| Compound | Symmetry | System | experiment | Theory | Remark | Result |
|---|---|---|---|---|---|---|
| rhombohedral ordered Mg₀.₈Hg₀.₂S | No. 160 | - | - | r²SCAN | - | formation energy -1.4 eV atom⁻¹ |
| orthorhombic AgMgGaTe₃ | No. 20 | - | - | r2SCAN+rVV10 | - | compression modulus 45 GPa |
| chalcopyrite MgSiAs2 | I-42d | - | - | an independent-particle absorption spectrum (r2SCAN+rVV10, shifted to G0W0's gap) | - | independent-particle birefringence Δn in the long-wavelength limit 0.024; polarization anisotropy of the absorption onset 0.23 eV; long-wavelength refractive index (IPA) 2.85; high-frequency dielectric constant ε∞ in the independent-particle approximation 8.15; calculated offset of the absorption edge above Eg 0.82 eV |
| Pr2Ni3Ge5 | Ibam | - | - | r²SCAN | - | intrinsic resistivity at 300 K 31 μΩ-cm |
| cubic Co₂MnGe | No. 225 | - | - | r2SCAN, with independent particles | - | imaginary part of the film's refractive index at 365 nm 3.72; refractive index n of the film at 365 nm 2.87 |
| cubic KMgH₃ | No. 221 | - | - | DD-r2SCANH | - | calculated bandgap energy 5.1 eV |
| MgIn2GeN4 | I-42m | (001) surface | - | r²SCAN | may be polar | γ_surf 2.4 J m⁻² |
| orthorhombic ZnPt₃O₆ | No. 65 | - | - | HSE | - | calculated bandgap energy 1.2 eV |
| tetragonal Co₈Si | No. 139 | - | - | r²SCAN | - | maximum atomic magnetic moment μ_max 1.85 Bohr magnetons; μ0M 1.65 T; absolute spin polarisation at the Fermi level 50 %; energy gain of the FM state over the most stable alternative spin configuration 130 meV per magnetic atom |
| orthorhombic Cs₂Cu₂ZrS₄ | No. 21 | temperature: 300, mass of: S, mass: 127.6 | - | Boltzmann equation in r2SCAN+rVV10, with S's mass set to 127.6 | - | relative coherence contribution to the lattice thermal conductivity at 300 K (BTE, r2SCAN, one element's mass changed) 7.96 %; Γ_4ph/Γ_total of heat-carrying phonons at 300 K (r2SCAN, BTE, mass of one element changed) 11.7 %; phonon mean free path at 50% cumulative lattice thermal conductivity at 300 K (BTE, r2SCAN, one element's mass changed) 11.8 nm; a-axis lattice thermal conductivity κ_lat at 300 K with mass substitution on one element (r2SCAN, phonon BTE) 1.28 W/m·K; b-direction κph at 300 K from the Peierls–Boltzmann equation at the r²SCAN level, with one element assigned a different atomic mass 0.77 W/m·K; c-axis lattice thermal conductivity at 300 K from the Boltzmann transport equation in r2SCAN with the atomic mass of one element altered 1.26 W/m·K |
| rhombohedral Ca₂PF | No. 166 | - | - | r²SCAN | - | magnetic moment per atom 0.0 μB/atom |
| hexagonal BaAg₃Cd₂ | No. 191 | (101̄0) surface plane | - | r²SCAN | - | work function Φ 2.6 eV |
| tetragonal Ba₂OTe | No. 129 | - | - | r²SCAN | - | formation energy -2.5 eV atom⁻¹ |
| monoclinic CaNiRuB₂ | No. 15 | - | - | r²SCAN | - | imaginary part of the interband dielectric function averaged over 800–2500 nm 20.4; average 700–1350 nm optical absorption per particle volume for a small spherical nanoparticle in water 5.5 μm² per μm³; average 400–700 nm optical absorption per particle volume for a small spherical nanoparticle in water 16.9 μm² per μm³ |
| hexagonal La₃CuSiSe₇ | No. 173 | - | - | strained cells' stresses (r2SCAN+rVV10) | - | longitudinal elastic modulus (AMSET input) 101 GPa |
| trigonal BaAg₂GeS₄ | No. 152 | - | BaAg2GeS4 (I-42m): volume = 23.36 Å³/atom (diffraction) | r²SCAN | - | volume per atom 25 Å3/atom |